Compound & Space group & Case & Theory & Remark & Result & expt. \\
\hline
PbSbO$_{2}$Cl & No. 63 & - & r2SCAN & - & volume 19.0 Å³/atom & volume = 18.69 Å³/atom (diffraction) \\
CaV$_{2}$O$_{5}$ & No. 11 & - & HSE06 & - & computed gap between filled and empty levels 3.330 eV; largest spin moment on one atom 1.002 μB & - \\
LaNiCuAl$_{2}$ & No. 129 & (100)-oriented surface, 6.3 Å film & HSE06 & - & computed band gap 0.00 eV & - \\
zircon-type ScVO$_{4}$ & - & lithium-for-vanadium substitution, 1 in 8 & r2SCAN & - & computed widest gap near the Fermi level 1.448 eV; computed gap between filled and empty levels 1.448 eV & undoped ScVO4 (I41/amd): optical gap = 3.49 eV (77 K, lowest band of the luminescence excitation spectrum) \\
ScVCr2O6 & R3 & neutral Cr-on-Sc antisite, 40-atom cell & HSE06 & - & mean outward shift of the defect site's first shell of neighbours -0.078 Å; largest shift of a host atom 0.103 Å & - \\
InCuFe$_{2}$Se$_{4}$ & No. 121 & neutral iron vacancy, 32-atom cell & HSE03 & - & computed widest gap near the Fermi level 1.102 eV; computed gap between filled and empty levels 1.102 eV; net spin moment of the cell 6 μB; largest spin moment on one atom 3.837 μB & - \\
ScCuSSe & No. 12 & (100)-oriented surface, 12.4 Å film & r²SCAN+D3(BJ) & - & surface energy 0.60 J/m2 & - \\
Sr$_{2}$SnI$_{6}$ & No. 12 & two-dimensional structure, 1 layer & r²SCAN+D3(BJ) & - & electron affinity 3.48 eV & - \\
SrMg$_{4}$Y$_{3}$ & No. 123 & silver-for-magnesium substitution, 1 in 16 & MS0 & doubtful: it includes the strain energy of another functional's geometry & substitution energy -0.47 eV & - \\
HfTaSe & P4/nmm & - & HSEsol & - & density of states within about 0.4 eV of the Fermi level 0.436 states/eV per atom & - \\
Cd$_{3}$ZnSe$_{3}$Te & No. 8 & - & HSE06 & - & volume 29.0 Å³/atom & - \\
FeB-type ZrGe & - & (001)-oriented surface, 8.1 Å film & r2SCAN & - & density of states within about 0.2 eV of the Fermi level 0.525 states/eV per atom & - \\
Tl$_{2}$ReCl$_{6}$ & No. 225 & (111)-oriented surface, 11.2 Å film & r2SCAN & not the ground state & largest spin moment on one atom 2.025 μB & - \\
TaAgS$_{2}$ & No. 194 & (10$\bar{1}$0)-oriented surface, 8.5 Å film & PBEsol & - & computed band gap 0.00 eV & - \\
Ti$_{3}$GaCN & No. 164 & neutral titanium vacancy (next to 3 N), 48-atom cell, from the pure elements & PBEsol & - & formation energy 3.37 eV & - \\
MoIr$_{8}$ & No. 139 & - & HSE06 & - & computed band gap 0.00 eV & - \\